Task: estimate the r2SCAN result for MgCd2S2Te in P3m1 ((0001) plane strained biaxially by +4.5%).
Answer: volume 29.2 Å^3/atom

Task: estimate the rVV10 result for WMo2S5Se in P3m1.
Answer: volume 18.9 Å^3/atom

Task: estimate the r²SCAN+rVV10 result for Sc6Au4AlIn in I4/mmm.
Answer: volume 19.7 Å^3/atom

Q: What does optB88-vdW give for Ta3S2 in I4/mmm?
A: The volume is 17.8 Å^3/atom.
When Ta3S2 (Aem2) is measured, the volume is 18.05 Å³/atom (diffraction).

Q: What does MACE-MPA-0 (machine-learned potential) give for AgNO3 in R-3c?
A: The volume is 14.4 Å^3/atom.
In the lab, AgNO3 (Pbca) shows a volume of 12.97 Å³/atom (diffraction).

Task: estimate the PBEsol result for Cs2Ca2SbAs in P4mm.
Answer: volume 38.7 Å^3/atom

Q: What does BLYP give for Y3IrZn2 in P4/mmm?
A: The volume is 22.5 Å^3/atom.

Q: What does r2SCAN give for Al3PAs2 in Imm2 ((001) plane strained biaxially by -1.5%)?
A: The volume is 21.7 Å^3/atom.

Q: What does optB88-vdW give for Hf4Si3Ge in Pmm2?
A: The volume is 20.4 Å^3/atom.

Q: What does mBEEF give for HgPbSe2 in P-4m2 ((110) plane strained biaxially by +1%)?
A: The volume is 34.8 Å^3/atom.

Q: What does HSEsol give for CaMgAu2Al in F222?
A: The volume is 20.9 Å^3/atom.

Q: What does HSE06 give for In2GeS in I-42d?
A: The volume is 27.9 Å^3/atom.

Q: What does WC give for L10 VPt?
A: The volume is 13.9 Å^3/atom.
Experiment gives it a volume of 14.08 Å³/atom (diffraction).

Q: What does PET-MAD-S 1.6 (machine-learned potential) give for MgCd3SeTe3 in R3m?
A: The volume is 33.0 Å^3/atom.

Task: estimate the r²SCAN+rVV10 result for Zn3RhGa2 in Immm.
Answer: volume 15.7 Å^3/atom

Q: What does LDA give for B4 MgSe?
A: The volume is 25.8 Å^3/atom.

Q: What does PET-MAD-S 1.6 (machine-learned potential) give for Ge3Sn in P3m1?
A: The volume is 26.1 Å^3/atom.

Q: What does PET-OMat-S (machine-learned potential) give for hexagonal Ga2S3 in P61?
A: The volume is 22.9 Å^3/atom.
As measured, Ga2S3 (Cc) has a volume of 21.34 Å³/atom (294 K, diffraction).

Q: What does r²SCAN-L give for Hf2TaC2 in R-3m?
A: The volume is 14.1 Å^3/atom.

Task: estimate the PET-OMAD-S (machine-learned potential) result for BaSrMg4Ag6 in P6/mmm (+3% biaxial strain in the (10-10) plane).
Answer: volume 23.4 Å^3/atom

Task: estimate the r2SCAN result for half-Heusler TiCoSb ((001) plane strained biaxially by +0.75%).
Answer: volume 16.9 Å^3/atom

Q: What does HSE06 give for SrTiSi2O7 in Cmcm (+1.5% uniaxial strain parallel to [001])?
A: The volume is 12.6 Å^3/atom.

Q: What does rev-vdW-DF2 give for ZrAgGa2 in P4/mmm (at 4.5 GPa)?
A: The volume is 16.9 Å^3/atom.

Q: What does PBEsol give for MoGeO2 in C2/m ((010) plane strained biaxially by -1%)?
A: The volume is 11.5 Å^3/atom.

Task: estimate the r²SCAN+D3(BJ) result for CaMgSi3 in Pmn21.
Answer: volume 22.1 Å^3/atom

Q: What does BEEF-vdW give for CrB-type CaSi (-3% uniaxial strain parallel to [100])?
A: The volume is 23.4 Å^3/atom.
Measurements on unstrained CaSi (Cmcm) find a volume of 24.22 Å³/atom (diffraction).

Task: estimate the PBEsol result for La2O in P4/mmm.
Answer: volume 22.0 Å^3/atom

Q: What does r2SCAN give for MgZn4S4Te in P1?
A: The volume is 21.8 Å^3/atom.

Q: What does r2SCAN give for Na2PbCdCl6 in R3 (+0.5% uniaxial strain along [1-100])?
A: The volume is 26.6 Å^3/atom.

Task: estimate the PET-OMat-S (machine-learned potential) result for Sn4S7Se in R3m (1.5 GPa).
Answer: volume 23.8 Å^3/atom

Task: estimate the PET-MAD-S 1.6 (machine-learned potential) result for Mg2Zn2STe2Se in Pm.
Answer: volume 26.6 Å^3/atom

Q: What does PBEsol give for TbRu2B2 in I4/mmm?
A: The volume is 13.9 Å^3/atom.